Simulation summary

PET-OMat-S (machine-learned potential) predicts that Ni2GeSi in Pmm2 (+2% strain applied along the [100] axis) has an average volume per atom of 12 Å³/atom.

vdW-DF2 gives HfO2 (hafnium oxide) in C2/m (+1.6% biaxial (100) strain at constant perpendicular cell length) an effective mass of electrons of 2.03 m₀.

GGA-PBE predicts that MgCd2ZnTe4 in Cm (-2% equibiaxial strain in (001)) has a first-shell Cd bond distance (max.) of 2.838 Å and an ε⊥ (normal to the (001) plane) of 2.107 %.

GGA-PBE predicts that a sheet of Ag3Ga3S2Se4 (on the lattice of In3Ga3S2Se4) has a DOS near EF (about ±0.2 eV) of 0.230 states/eV per atom.

PBE+U+D3(BJ) predicts that KCuH2O2 in C2 (remark: doubtful) has a harmonic mean of the directional hole effective masses of 4.359 m₀.

r²SCAN predicts that NaPt3B in P6/mmm has an average volume per atom of 15 Å³/atom. When it is measured, the volume is 14.67 Å³/atom (diffraction).

GGA-PBEsol predicts that Ti7C2N5 in C2/m (C2/m order with 48% unlike pairs) has a density ρ of 5.361 g cm⁻³, an average nearest-neighbor distance of 2.104 Å, an a of 9.478 Å, a b-axis lattice constant of 4.226 Å, a c lattice constant of 6.705 Å and a ∠(a, c) of the conventional cell of 98.16 deg.

GGA-PBEsol predicts that SrMgF4 (strontium magnesium fluoride) in P4/mmm (remark: without LO-TO splitting) has an ω_max(Γ) of 420 cm-1.

PET-OMAD-S (machine-learned potential) gives Ag3Pt in Pm-3m (+1.5% equibiaxial strain in (001)) an average volume per atom of 16 Å³/atom.

r²SCAN predicts that anatase-type SnO2 in I41/amd (at 9 GPa) has an effective mass of electrons of 0.27 m₀. In experiments on SnO2 (P42/mnm) at ambient pressure, the electron mass is 0.3 m_e (density-of-states).

GW (G0W0@LDA) predicts that ScCuS2 in P3m1 (-1.6% uniaxial strain along [0001]) has a theoretical lowest direct bandgap of 2.625 eV. In the lab, unstrained ScCuS2 (P3m1) shows a smallest direct gap of 2.3 eV (optical absorption).

LDA gives CoAgCu2 in C2/m (+2% equibiaxial strain in (001)) a DOS near EF (about ±0.2 eV) of 1.027 states/eV per atom, an average band velocity magnitude at EF of 2.611 10⁵ m/s, a spin polarization near EF of -66.76 % and a largest local magnetic moment (spin contribution) of 1.534 μ_B.